DFT results

compound, space group, system, method, remark, result, measured
SiC, P3m1, "N substituting for C (site 4 of 5), 5% N", HSE06, doubtful, net spin moment of the cell 0.500 μB; largest spin moment on one atom 0.008 μB, -
beta-MoSi2, -, "(0001) slab, thickness t = 13.1 Å", PW91, doubtful: it includes the strain energy of another functional's geometry, surface energy 1.96 J/m2, -
InBP2, R3m, "(11-20) surface, 7.3 Å film", MACE-MPA-0 (machine-learned potential), -, surface energy 0.05 J/m2, -
hexagonal Na3Sb, P63/mmc, "neutral V_{Sb} defect, Na-rich limit, 24-atom supercell", PBE, -, defect formation energy 0.91 eV, -
trigonal Pb3 S5 Se1 Ta3, P31m, -, LDA, -, density 9.150 g/cm³; mean distance to the nearest neighbour 2.563 Å; lattice constant a 5.744 Å; lattice constant c 8.915 Å; mean distance from Se to its 3 nearest neighbours 2.566 Å; mean distance from S to its 3 nearest neighbours 2.449 Å, -
Zn2SSe, R3m, "(11-20) surface, 5.8 Å film", PBEsol, -, electron affinity 3.71 eV, -
Ge2Si, P3m1, "As substituting for Si (site 1 of 2), under +4.5% of biaxial strain in the (0001) plane ({111} on the underlying cubic axes), 1 in 8", PW91, doubtful: it includes the strain energy of another functional's geometry, substitution energy 0.17 eV, -
LiGaSe2, R3m, "(11-20) surface, 10.1 Å film", LDA, -, ionization energy 5.79 eV, -
hexagonal LaCl3, P63/m, "(0001) slab, thickness t = 8.7 Å", PW91, -, calculated smallest direct gap 3.831 eV, bulk LaCl3 (P63/m): band gap 7.0 eV
monoclinic LaTaO4, -, "(001) slab, thickness t = 7.6 Å", PBEsol, -, electron affinity 1.67 eV, -
monoclinic ordered Hf0.25Zr0.5Ti0.25Te2, P2/m, -, PBE+D3(BJ), -, energy of formation -0.82 eV/atom, -
PbFCl-type BaFCl, -, -, PBEsol, -, lattice constant a 4.359 Å; lattice constant c 7.188 Å; density 4.663 g/cm³; mean distance to the nearest neighbour 2.815 Å; mean distance from Cl to its 18 nearest neighbours 3.666 Å, "a = 4.38, c = 7.23 Å (E01 type, X-ray diffraction), density 4.51 g/cm³ (tetragonal, 291 K)"